Computed values

NaCl-type mercury sulfide by HSE06 -> mean atomic volume 20.9 Å³ per atom; vs experimental value: HgS (F-43m): volume 25.05 Å³/atom (diffraction)
TaGe in Cmmm by PET-MAD-S 1.6 (machine-learned potential) -> mean atomic volume 19.1 Å³ per atom
OsBaF₆ in R3̄m, at 5 GPa by PBEsol -> mean atomic volume 13.6 Å³ per atom
HfSiC₂ in P3m1 by r2SCAN -> mean atomic volume 13.1 Å³ per atom
V11Cu in Immm by PBEsol -> mean atomic volume 12.8 Å³ per atom
2H-silver aluminate by r2SCAN -> mean atomic volume 11.0 Å³ per atom; vs experimental value: volume 11.09 Å³/atom (diffraction)
PtW₈ in I4/mmm, at 12 GPa by PBEsol -> mean atomic volume 15.2 Å³ per atom
Ru₂TaZr in P4/mmm, ε_[100] = +2.4%, uniaxial by SCAN+rVV10 -> mean atomic volume 16.4 Å³ per atom
CuCr₃ in Cmmm by r2SCAN -> mean atomic volume 11.4 Å³ per atom
Ca2RuPtO6 in C2/m by vdW-DF-cx -> mean atomic volume 11.3 Å³ per atom
CuPtCo2O4 in P2/c, at 6 GPa by PBEsol -> mean atomic volume 9.6 Å³ per atom
octafluoronaphthalene (C₁₀F₈), at 1.5 GPa by r²SCAN+D3(BJ) -> mean atomic volume 10.9 Å³ per atom; vs experimental value: C10F8 (P21/c) at ambient pressure: volume 11.76 Å³/atom (100 K, diffraction)
Co₂Fe₄Ti₇ in C2/m, at 12 GPa by r2SCAN (remark: doubtful: it relaxed to a cell whose proportions differ from the given one's by over 8%) -> mean atomic volume 13.0 Å³ per atom
C₁₈H₁₂N₄ in P1̄, at 0.5 GPa by r²SCAN+rVV10 -> mean atomic volume 10.0 Å³ per atom; vs experimental value: C18H12N4 (P-1) at ambient pressure: volume 11.19 Å³/atom (295 K, diffraction)
VTiHf₂O₈ in Pmm2 by PBEsol -> mean atomic volume 12.3 Å³ per atom
ZrGe in Pnma by LDA -> mean atomic volume 18.1 Å³ per atom
Cs2Ca2H2Cl3F in Cmcm by SevenNet-0+D3(BJ) (machine-learned potential) -> mean atomic volume 25.4 Å³ per atom
Cs2FeBrF6 in I4/mmm by MACE-MPA-0 (machine-learned potential) -> mean atomic volume 20.7 Å³ per atom
V4Co in Fmmm, at 12 GPa by r²SCAN+rVV10 -> mean atomic volume 11.8 Å³ per atom
Ga₃PdPt₂LaCa₂ in Amm2, at 3 GPa by PBEsol -> mean atomic volume 19.3 Å³ per atom
RhSc in P4/mmm by PBEsol -> mean atomic volume 16.2 Å³ per atom; vs experimental value: RhSc (Pm-3m): volume 16.45 Å³/atom (diffraction)
AgTa₂ in Fmmm by PBEsol -> mean atomic volume 17.2 Å³ per atom
Ag₂PbGeO₄ in I222, at 4 GPa by SCAN -> mean atomic volume 14.1 Å³ per atom
AlNi₂Mg in P4/mmm by mBEEF -> mean atomic volume 12.6 Å³ per atom